Q: What does r2SCAN+rVV10 give for a two-dimensional crystal of Ce1 Te3 (-1% in-plane biaxial strain)?
A: The largest spin moment on one atom is 0.843 μB.

Q: What does PBE+U give for monoclinic Mg1 O6 V2 Y1 (space group P2_1)?
A: The largest spin moment on one atom is 1.850 μB.

Task: estimate the r2SCAN meta-GGA result for BaMn2F7 (space group C2/c).
Answer: largest spin moment on one atom 4.210 μB

Q: What does DFT (PBEsol) give for shandite Co3Sn2S2 (ε_biax = +1% in the (0001) plane)?
A: The largest spin moment on one atom is 0.351 μB.
In the lab, unstrained Co3Sn2S2 (rhombohedral shandite, R-3m) shows an ordered moment of 0.3 μB (for Co, earlier transport measurements as cited).